DFT results

[HSE06] Be4CN (R-3m): computed lowest direct bandgap = 1.10 eV
[r2SCAN+U] CuFeO2 (#92): computed lowest direct bandgap = 1.92 eV
[r2SCAN+rVV10] GaO6SbTi (#19): computed lowest direct bandgap = 2.30 eV
[r²SCAN] HfInN3Zn (#186): computed lowest direct bandgap = 1.39 eV
[HSE06] CuCr4VS8 (P3m1): computed lowest direct bandgap = 1.06 eV
[r2SCAN+U] BaCsFe3O6 (#4): computed lowest direct bandgap = 3.10 eV
[HSE06] MoN5Y3 (#11): computed lowest direct bandgap = 2.28 eV, theoretical density = 5.39 g cm⁻³
[HSE06] Cs4InLiSn3 (#2): computed lowest direct bandgap = 1.08 eV, computed E_g (with SOC) = 1.07 eV
[HSE06] FeCN3H6S2 (#2): computed lowest direct bandgap = 3.06 eV
[HSE06] Cu2GeNiS4 (#42): computed lowest direct bandgap = 1.23 eV [observed: Cu2GeNiS4 (I-4): band gap 1.8 eV (film)]
[r2SCAN+rVV10] O5SiSn3 (#5): computed lowest direct bandgap = 0.18 eV
[HSE06] ZnMn3Te4 (P4/nmm): computed lowest direct bandgap = 1.45 eV, computed E_g (with SOC) = 1.27 eV
[r2SCAN+U+rVV10] Ta2VO7 (P21/c): computed lowest direct bandgap = 1.05 eV
[HSE06] Cl9Cu2Rb3 (#15): computed lowest direct bandgap = 1.84 eV, theoretical density = 2.91 g cm⁻³, energy above the lowest-energy combination of other phases = 97 meV atom⁻¹
[r2SCAN+U+rVV10] CrWF7 (P21): computed lowest direct bandgap = 1.64 eV
[HSE06] N3O9Rh (#167): computed lowest direct bandgap = 3.68 eV, theoretical density = 2.41 g cm⁻³, energy above the lowest-energy combination of other phases = -34 meV atom⁻¹
[r2SCANh] Na2O4W (#194): computed lowest direct bandgap = 6.30 eV, computed E_g (with SOC) = 6.30 eV, theoretical density = 5.15 g cm⁻³, energy above the lowest-energy combination of other phases = 26 meV atom⁻¹
[HSE06] Rb3Fe2GaO6 (P21): computed lowest direct bandgap = 4.49 eV
[HSE06] Cr2O4Si (#70): computed lowest direct bandgap = 4.16 eV
[r²SCAN] Ag3HfInO5 (#157): computed lowest direct bandgap = 0.91 eV
[HSE06] GeIrNa2O6 (#14): computed lowest direct bandgap = 1.70 eV
[r2SCAN+rVV10] Hg4O4Si (#2): computed lowest direct bandgap = 1.53 eV
[HSE06] As2Mg5Te2 (#164): computed lowest direct bandgap = 1.96 eV
[r2SCAN+rVV10] AsF3 (#40): computed lowest direct bandgap = 6.19 eV
[r2SCAN+rVV10] SiSe3 (Pc): computed lowest direct bandgap = 1.09 eV
[HSE06] BeInAl2SiN5 (Cc): computed lowest direct bandgap = 4.54 eV, theoretical density = 4.43 g cm⁻³, energy above the lowest-energy combination of other phases = 89 meV atom⁻¹
[r2SCAN+rVV10] SiSe2 (Cmce): computed lowest direct bandgap = 2.52 eV
[HSE06] Ba2P2Zn (#72): computed lowest direct bandgap = 1.43 eV, computed E_g (with SOC) = 1.26 eV
[HSE06] At6CdFr2Sr (#14): computed lowest direct bandgap = 2.59 eV
[HSE06] Bi3S3Sb5Se7Te2 (#11): computed lowest direct bandgap = 0.71 eV
[HSE06] LiGdCl2 (P63/mmc): computed lowest direct bandgap = 0.25 eV
[HSE06] FeGaIrO6Sc (#157): computed lowest direct bandgap = 1.81 eV